DFT results

intermetallic Ba2PtCu (R3m) by r2SCAN => volume 37.0 A^3/atom
aluminum nitride (AlN) (P4_2/mnm), In_Al, substitution level 1/32 by HSE06 => a 5.305 Å, unit-cell parameter c 3.110 Å, average distance from the impurity site to the 4 nearest atoms 2.100 Å, relative change in volume per atom 1.317 %
SnZn4SiGe2P8 (Cm) by PBEsol => volume 20.2 A^3/atom
barium lanthanum ruthenium oxide Ba2LaRuO6 (R-3) by optB88-vdW (remark: not the ground state) => highest spin moment of any atom 1.888 Bohr magnetons; vs experiment: Ba2LaRuO6 (P-1): ordered moment 1.96 μB (powder, for Ru, neutron diffraction)
La2Ru2GeSi (P4mm), neutral Ru interstitial, 24-atom cell by TPSS => electronic density of states near the Fermi level (within about 0.4 eV) 0.630 states/eV per atom
barium oxide (BaO) (P4_2/mnm), La_Ba, substitution level 1/16 by r2SCAN => a 7.076 Å, unit-cell parameter c 4.322 Å, average distance from the impurity site to the 4 nearest atoms 2.308 Å, relative change in volume per atom -0.090 %
intermetallic Au4Ag5(110) surface (I4/mmm), slab thickness = 6.1 Å by TASK (remark: doubtful: the k-mesh, or the interpolation on it, may be too coarse) => vacuum work function 4.17 eV
Ba4Zn3F14 (P-62m) by r2SCAN => density 5.207 g cm⁻³, mean nearest-neighbor separation 2.189 Å, a 7.078 Å, unit-cell parameter c 7.435 Å, Ba–neighbour distance averaged over the 9 closest atoms 2.721 Å
intermetallic Ti3Fe2Al (P4/mmm) by PET-OMat-S (machine-learned potential) => ΔHf -0.37 eV/atom
Sc4N2Te3 (Pnma), Y substituting for Sc (9-fold site), 1 in 16 by PET-OMat-S (machine-learned potential) => energy of substitution -0.13 eV
calcium aluminum silicide Ca2Al3Si4 (P2_1), V_Al^{×} (7-fold site), cell size N_atoms = 36 by r2SCAN => mean outward NN displacement Δr around the defect -0.004 Å, maximum atomic displacement in the host lattice 0.110 Å
scandium zirconium sulfide ScZrS (P4/nmm) by r2SCAN => electronic density of states near the Fermi level (within about 0.4 eV) 0.761 states/eV per atom
Fe5Sb4 (I4/m), neutral Sb vacancy, 27-atom cell by r2SCAN => mean outward NN displacement Δr around the defect 0.037 Å, maximum atomic displacement in the host lattice 0.270 Å
intermetallic Mg6Pd5Sn (C2/m), V_Pd^{×} (site 3 of 3), cell size N_atoms = 24 by r2SCAN => mean outward NN displacement Δr around the defect 0.005 Å, maximum atomic displacement in the host lattice 0.088 Å
indium tin telluride InSnTe (R-3m) by HSEsol => computed Eg^dir 0.177 eV
intermetallic Ca6Sc2Cu5Au3 (I4mm) by SevenNet-0 (machine-learned potential) => ΔHf -0.39 eV/atom
tantalum chromium germanide TaCrGe (P-62m) by MACE-MPA-0 (machine-learned potential) (remark: without LO-TO splitting) => maximum zone-center phonon frequency (no LO-TO splitting) 287 1/cm
cesium indium vanadium chloride CsInVCl6 (P312), (11-20) slab, slab thickness = 6.5 Å by r2SCAN (remark: not the ground state) => net magnetization 0.33 μ_B/atom
SnZrS2Se2 (C2/m), two-dimensional structure, 1-layer-thick film by rVV10 => cleaving energy 0.36 J/m^2
intermetallic Hf2AgCu (P4mm), Ni_Ag, substitution level 1/8 by r2SCAN => electronic density of states near the Fermi level (within about 0.4 eV) 0.506 states/eV per atom
scandium bismuth antimonide Sc4BiSb2 (I-42d), V_Bi^{×}, 28-atom supercell, elemental reference states by PET-OMat-S (machine-learned potential) => formation energy E_f 2.80 eV
ScZr6N8 (Fm-3m), neutral N interstitial, 30-atom cell by HSE06 => electronic density of states near the Fermi level (within about 0.4 eV) 0.148 states/eV per atom
intermetallic LaY5Al4 (P4/mmm), V_La^{×}, cell size N_atoms = 40 by r2SCAN+SOC => electronic density of states near the Fermi level (within about 0.4 eV) 0.663 states/eV per atom
L12 Ni3Mn, Sc_Ni, substitution level 1/24 by BEEF-vdW => electronic density of states near the Fermi level (within about 0.4 eV) 0.968 states/eV per atom, spin polarization near EF 7.36 %, highest spin moment of any atom 3.220 Bohr magnetons